First-principles data

ZnHg4Se2Te3 (space group I-4m2) was studied in r2SCAN+rVV10, where its volume per atom equals 31.1 Å3/atom.

Hf3Mn2In (space group Cmmm) was studied in HSE06 (remark: doubtful: a missing or small moment may come from starting with too little spin, or none), where its volume per atom equals 17.8 Å3/atom.

MgGeP2 (space group I-42d) (+1% biaxial strain in the (100) plane) was studied in PBEsol, where its volume per atom equals 22.1 Å3/atom.

Within SCAN+rVV10, CdPb3S4 (space group R3m) (at 0.5 GPa) is found to have a volume per atom of 30.8 Å3/atom.

Hf3TeS2H3Br3 (space group Cm) was studied in rVV10, where its volume per atom equals 19.6 Å3/atom.

When unstrained CuSbS2 (Pnma) is measured, the volume is 20.70 Å³/atom (diffraction). chalcostibite CuSbS2 (+1.5% uniaxial strain along [100]) was studied in PBEsol, where its volume per atom equals 20.2 Å3/atom.

Within PET-OMat-S (machine-learned potential), WIr2Rh (space group Cmcm) is found to have a volume per atom of 14.6 Å3/atom.

Within HISS+SOC, Sc2BiSbO8 (space group Immm) is found to have a volume per atom of 12.0 Å3/atom.

Within HSE06, In4AuSb5 (space group R3m) is found to have a volume per atom of 33.8 Å3/atom.

Within PBEsol, YScCu2Ga2 (space group P-3m1) (at 6 GPa) is found to have a volume per atom of 16.4 Å3/atom.

Within HSE06, CaBi2SnO6 (space group R3) is found to have a volume per atom of 15.0 Å3/atom.

Sc4InN5 (space group Immm) was studied in r2SCAN, where its volume per atom equals 11.7 Å3/atom.

CsHS (space group I4/m) was studied in HSE06, where its volume per atom equals 26.9 Å3/atom.

Within HSE06, CaCdAl8O14 (space group C2) is found to have a volume per atom of 12.3 Å3/atom.

Within BEEF-vdW, BaRhAg2 (space group R-3m) is found to have a volume per atom of 26.5 Å3/atom.

CGe7 (space group Pmm2) was studied in PBEsol, where its volume per atom equals 19.7 Å3/atom.

Within r2SCAN, gamma-MoC (+1% biaxial strain in the (10-10) plane) is found to have a volume per atom of 10.5 Å3/atom.

Hf4Ti4BiAsSb2 (space group Amm2) was studied in optB88-vdW, where its volume per atom equals 20.2 Å3/atom.

Mg3Y3PdSi2 (space group P-62m) was studied in optB86b-vdW, where its volume per atom equals 21.1 Å3/atom.

Within SevenNet-l3i5+D3(BJ) (machine-learned potential), AgBiOSe (space group P4/nmm) (+1.5% biaxial strain in the (110) plane) is found to have a volume per atom of 19.0 Å3/atom.

PdZn2 (space group P-3m1) was studied in r2SCAN, where its volume per atom equals 14.4 Å3/atom.

Ba2IrZnO6 (space group Fm-3m) (+1% biaxial strain in the (001) plane) was studied in HSE06 (remark: not the ground state), where its volume per atom equals 13.3 Å3/atom.

Within HSE06, Au2In2Sb (space group P-3m1) (-1.5% uniaxial strain along [11-20]) is found to have a volume per atom of 24.2 Å3/atom.

VTa3 (space group P4/mmm) was studied in MS2, where its volume per atom equals 16.6 Å3/atom.

Within HISS, In4GaSb5 (space group R3m) is found to have a volume per atom of 33.2 Å3/atom.

Within WC, half-Heusler TiPtGe (space group F-43m) (-0.75% uniaxial strain along [110]) is found to have a volume per atom of 17.3 Å3/atom.

GeSi7 (space group P3m1) (-1% biaxial strain in the (10-10) plane) was studied in GFN1-xTB (tight binding), where its volume per atom equals 22.0 Å3/atom.

HfSn3SSe7 (space group P3m1) was studied in LDA, where its volume per atom equals 23.9 Å3/atom.

Within LDA, SnGeO4 (space group Cmmm) is found to have a volume per atom of 10.5 Å3/atom.

Within r2SCAN, MgZn5O6 (space group P-3m1) (at 3 GPa) is found to have a volume per atom of 9.5 Å3/atom.

PbS2 (space group Pnnm) was studied in PET-OMat-S (machine-learned potential), where its volume per atom equals 28.8 Å3/atom.

MgCd4O5 (space group I-4) was studied in LDA, where its volume per atom equals 14.9 Å3/atom.